Cu2InAlO4 in P-3m1, (10-10) surface, 8.0 Å film by DFT (r2SCAN) -> electron affinity χ 4.17 eV
CoFe, (110) thin film, around 10 angstroms thick, outermost iron swapped out for aluminum by DFT-PBEsol -> work function Φ 4.78 eV
trigonal CaCd2As2 in P-3m1, #164, (11-20)-oriented surface, film thickness 4.4 Å by hybrid DFT (HSE06) -> computed electronic band gap 1.70 eV
rock-salt BaO in Fm-3m, (001) surface, 11.2 Å film by HSE06@PBE -> ionization potential 4.22 eV [observed: BaO (Fm-3m): ionisation energy 5 eV (photoemission threshold)]
tetragonal B2PN in P-4m2, #115, neutral B vacancy, calculated in a cell of 32 atoms by DFT-PBE -> computed largest energy gap near the Fermi level 0.285 eV, computed energy separation between the highest filled and lowest empty states 0.000 eV
MgAl2 in P-3m1, (0001) surface, 7.2 Å film by DFT-PBEsol -> surface energy γ 1.05 J/m^2
SnPb3Te4 in R3m, Bi substituting for Sn, 1 in 4 by optB88-vdW (remark: doubtful: it includes the strain energy of another functional's geometry) -> substitution energy E_sub 0.65 eV
Zn4S3Se in P3m1, (11-20) surface, 9.6 Å film by DFT-PBEsol -> surface energy γ 0.45 J/m^2
orthorhombic TaW in Cmmm, #65, (1 0 0)-oriented surface, film thickness 4.8 Å by DFT (r2SCAN) -> computed electronic band gap 0.00 eV
trigonal MgZn3O4 in P3m1, #156, substitutional Ga impurity at the Zn site (site 1 of 3), substitution level 1/12 by DFT-PBEsol -> computed largest energy gap near the Fermi level 0.972 eV, computed energy separation between the highest filled and lowest empty states 0.000 eV [observed: MgZn3O4 (alloy, P63mc): band gap 3.83 eV (film, optical absorption)]
zinc-blende aluminium arsenide, (1 1 0)-oriented surface, film thickness 10.1 Å by PET-OMat-S (machine-learned potential) -> surface energy γ 0.72 J/m^2
Na3As-type trisodium phosphide, (0001)-oriented surface, film thickness 17.5 Å by DFT (LDA) -> ionization potential 2.44 eV
Mo4S4Se3Te in P3m1, neutral Mo vacancy (site 3 of 4), 36-atom cell by PBE+D3(BJ) (remark: doubtful) -> total magnetization of the cell 0.231 μ_B, maximum spin magnetic moment on a single atom 0.072 μ_B
trigonal MgZn3S2Se2 in P3m1, #156, substitutional Cu impurity at the Zn site (next to 4 Se), substitution level 1/12 by HSE06+D3(BJ) (remark: doubtful: a missing or small moment may come from starting with too little spin, or none) -> computed largest energy gap near the Fermi level 2.217 eV, computed energy separation between the highest filled and lowest empty states 0.000 eV, total magnetization of the cell 0.000 μ_B, maximum spin magnetic moment on a single atom 0.000 μ_B
rhombohedral AgCrSeTe in R3m, #160 by DFT (LDA) -> shear modulus (VRH average) 23.70 GPa, aggregate Young's modulus Y (VRH) 63.63 GPa, second-order elastic constant C11 82.55 GPa, second-order elastic constant C12 38.48 GPa, second-order elastic constant C13 64.57 GPa, second-order elastic constant C33 168.1 GPa
orthorhombic Al2SiO5 in Cmcm, #63, (0 0 1)-oriented surface, film thickness 9.1 Å by DFT-PBEsol -> average nearest-neighbor distance ⟨d_NN⟩ 1.727 Å, separation of the film's two opposite outermost atomic planes 7.381 Å, smallest interatomic separation 1.599 Å
tetragonal ZnGa2Se4 (zinc selenogallate) in I-4, #82, +3% biaxial strain in the (001) plane by DFT-PBE -> a 5.799 Å, unit-cell parameter c 10.75 Å [observed: unstrained ZnGa2Se4 (thiogallate, I-4): a = 5.496, c = 10.99 Å]
InGa3Sb4 in P-43m by DFT (LDA) (remark: doubtful) -> S-wave velocity of the polycrystalline material 1.791 km/s, Debye temperature Θ_D from the average sound velocity 194.4 K
rhombohedral LaPdCu4 in R3m, #160, substitutional Au impurity at the Pd site, substitution level 1/4 by DFT-PBEsol -> a 4.991 Å, unit-cell parameter c 13.10 Å, average distance from the impurity site to the 12 nearest atoms 2.814 Å, change in cell volume per atom 0.905 %
WMoS2Se2 in Pm by GFN1-xTB (tight binding) -> computed largest energy gap near the Fermi level 1.241 eV, computed energy separation between the highest filled and lowest empty states 1.241 eV [observed: WMoS2Se2 (alloy, P63/mmc): optical gap 1.74 eV (nanostructure, UV-Vis absorbance)]
2H-tungsten(IV) sulfide, substitutional F impurity at the S site, +2.4% (0001) epitaxial strain, dopant fraction 1/16 by PBE+D3(BJ) (remark: doubtful) -> total magnetization of the cell 0.124 μ_B, maximum spin magnetic moment on a single atom 0.022 μ_B
HfTiTeSe3, freestanding sheet by DFT (LDA) (remark: doubtful) -> density of electronic states g(E) within roughly 0.4 eV on either side of the Fermi level 0.297 states/eV per atom
cubic palladium diselenide, (0 0 1)-oriented surface, film thickness 6.2 Å by DFT-PBE -> surface energy γ 0.17 J/m^2
rhombohedral GaAlO3 in R-3, #148, (11-20)-oriented surface, film thickness 7.3 Å by DFT (LDA) -> electron affinity χ 5.08 eV
tetragonal Al3As2Bi in I-4m2, #119 by PET-OMat-S (machine-learned potential) -> volume per atom 26.6 Å^3/atom
wurtzite magnesium selenide in P63mc, #186, (11-20)-oriented surface, film thickness 6.3 Å by DFT-PBEsol -> ionization potential 6.13 eV
monoclinic InGaSeTe in Cm, #8, freestanding sheet, layer number N = 1 by DFT (LDA) -> ΔH_f -0.35 eV/atom
monoclinic Au4Cu in C2/m, #12, (0 0 1)-oriented surface, film thickness 17.5 Å by DFT-PBEsol -> work function Φ 5.22 eV
monoclinic W2ReS6 in Cm, #8, freestanding sheet, 2-layer by optB88-vdW -> density of electronic states g(E) within roughly 0.2 eV on either side of the Fermi level 0.558 states/eV per atom
Ta2WSi6 in C222, (001) surface, 19.6 Å film by DFT-PBE -> computed electronic band gap 0.00 eV
GeSb2Te4 in R3m, Bi substituting for Te (next to 3 Sb), 1 in 16 by LAK (remark: doubtful: it includes the strain energy of another functional's geometry) -> substitution energy E_sub 0.23 eV
rhombohedral sodium metaniobate in R3c, #161, (11-20)-oriented surface, film thickness 8.2 Å by DFT-PBEsol -> average nearest-neighbor distance ⟨d_NN⟩ 1.948 Å, separation of the film's two opposite outermost atomic planes 8.711 Å, smallest interatomic separation 1.755 Å